GGA-PBEsol predicts that the (710) face of PrH3 (space group No. 12) has an E_surf of 0.82 J/m^2.
r2SCAN+U+rVV10 gives NiSb3O6 (space group No. 1) a crystal density of 5.54 g/cm^3 and an energy relative to competing phases of 140 meV atom⁻¹.
r²SCAN gives Co3Si (space group No. 225) a maximum magnetic moment on an individual atom of 1.81 μB, a magnetic polarization J of 1.18 T, a magnitude of the spin polarization at the Fermi level of 53 % and an energy gain of the FM state over the most stable alternative spin configuration of 133 meV per magnetic atom.
r2SCAN+DMFT on the frontier bands at 600 K, paramagnetic predicts that Y2Nb2O7 (space group No. 227) (bands: r2scan, kelvin: 600) has a persistent local magnetic moment along one axis in the paramagnetic state (frontier-band DMFT) of 1 μB.
r²SCAN predicts that Pr3Lu3CrSbTe (space group No. 58) has a rigidity modulus of 22 GPa and a tensile modulus of 58 GPa.
r²SCAN predicts that BaCaSi (space group No. 62) has a magnetization M of 0.00 Bohr magnetons per atom.
r²SCAN gives ScGaO2 (space group No. 2) a magnetization M of 0.00 Bohr magnetons per atom.
Measurements on Co9S8 (Fm-3m) find a volume of 14.39 Å³/atom (diffraction). r²SCAN predicts that Co9S8 (space group No. 225) has a V/N of 13.5 Å³ per atom.
r2SCAN+rVV10 predicts that Hf(CO3)2 (space group No. 122) has a formation energy of -2.10 eV atom⁻¹.
r²SCAN predicts that MnAl4C4 (space group No. 194) has a bulk elastic modulus of 166 GPa.
r²SCAN gives TaNb2O5 (space group P21/m) a V/N of 11.2 Å³ per atom.
r2SCAN+rVV10 predicts that MnWSiS6 (space group P3m1) has a magnetization M of 0.00 Bohr magnetons per atom.
HSE predicts that LaFe2SbO6 (space group No. 36) has a HSE06 mean altermagnetic band splitting of 0.017 eV.
HSE gives Ba4Sr2Sn3Tc3O18 (space group No. 127) a formation energy of -2.25 eV atom⁻¹.
Experimentally, V2O5 (Pmmn) has a density of 3.335 g/cm³. Experimentally, V2O5 (orthorhombic, Pmmn) has a cohesive energy of 3802 kJ/mol (atomization energy at 0 K). r²SCAN predicts that V2O5 (space group No. 35) has a crystal density of 3.45 g/cm^3, an energy relative to competing phases of 38 meV atom⁻¹ and an E_coh of 5.78 eV atom⁻¹.
r2SCAN+rVV10 gives MgAs2O6 (space group No. 162) a formation energy of -1.84 eV atom⁻¹.